Calculated properties

In the lab, TiAl (P4/mmm) shows a band gap of 0 eV (metallic, no gap). With DFT-LDA, we obtain for TiAl (space group Pmmm) a calculated bandgap of 0.00 eV. Measurements on bulk CdO (Fm-3m) find an optical gap of 2.1 eV (mostly optical values, may exceed electronic gap). Calculations on the (001) surface of CdO (space group Fm-3m) (9.4 Å film) with optB86b-vdW yield a calculated bandgap of 0.00 eV.